Task: estimate the r2SCAN result for Mn₄GaAl (Cmmm, orthorhombic) (-2.4% biaxial strain in the (001) plane).
Answer: lowest zone-centre optic mode frequency (negative when imaginary) 208.2 1/cm

Task: estimate the vdW-DF3-opt1 result for B3N2Sb (P-4m2).
Answer: cell volume per atom 9.6 Å^3/atom

Q: What does r²SCAN+rVV10 give for Ba₃La₄O₉ (R3̄, rhombohedral)?
A: The electron effective mass is 0.48 m_e.

Q: What does r2SCAN give for Na₂Li₂BaP₂ (R3̄m, rhombohedral)?
A: The cell volume per atom is 22.3 Å^3/atom.

Q: What does r2SCAN give for Pb₅SnS₅Se (P3m1, trigonal) (+3.6% biaxial strain in the (0001) plane)?
A: The lattice parameter a is 4.380 Å, the c is 19.95 Å, the theoretical density is 6.981 g/cc, the average nearest-neighbor distance is 3.012 Å, the minimum first-shell distance around Se is 3.037 Å and the longest Se–X distance (X = first-shell neighbor) is 3.106 Å.

Q: What does rVV10 give for InSiTe₃ (P3̄1m, trigonal) (+0.8% biaxial strain in the (0001) plane)?
A: The cell volume per atom is 32.5 Å^3/atom.

Task: estimate the HSE06 result for SrYZn (I4/mmm).
Answer: E_form -0.10 eV per atom

Q: What does HSE06 give for Au₂Al (I4/mcm, tetragonal) (on the lattice of Au2In)?
A: The calculated E_gap is 0.00 eV.
When unstrained Au2Al (phase not stated) is measured, the band gap is 0 eV (metallic, no gap).

Task: estimate the rev-vdW-DF2 result for In₄AlP₄Sb (R3m, rhombohedral).
Answer: calculated E_gap 0.00 eV

Q: What does r2SCAN give for WNb (P2₁/m, monoclinic)?
A: The lattice parameter a is 2.787 Å, the lattice constant b is 4.551 Å, the c is 5.371 Å, the theoretical density is 13.70 g/cc, the average nearest-neighbor distance is 2.768 Å and the mean bond length at the Nb site for 8-fold coordination is 2.798 Å.

Q: What does PBEsol give for CaPtGa (P6₃/mmc, hexagonal)?
A: The cell volume per atom is 20.2 Å^3/atom.
As measured, CaPtGa (Pnma) has a volume of 20.14 Å³/atom (diffraction).

Task: estimate the OFR2 result for CaPd2GeAs (Fmm2).
Answer: electronic density of states near the Fermi level (within about 0.4 eV) 0.467 states/eV per atom

Task: estimate the HSE12s+SOC result for Sc₃NiGa₃Ge₂ (P6̄2m, hexagonal).
Answer: cell volume per atom 16.8 Å^3/atom

Task: estimate the r2SCAN result for CaLi₂In (Fm3̄m, cubic) (on the lattice of CaAu2In).
Answer: average nearest-neighbor distance 3.024 Å and average Li-site bond length (8 nearest neighbors) 3.024 Å

Task: estimate the PBEsol result for In₃Al₂As₅ (R3m, rhombohedral) (at 2 GPa).
Answer: cell volume per atom 25.2 Å^3/atom

Task: estimate the N12 result for Ag₂HgSiO₄ (I4̄2m, tetragonal).
Answer: E_form -1.10 eV per atom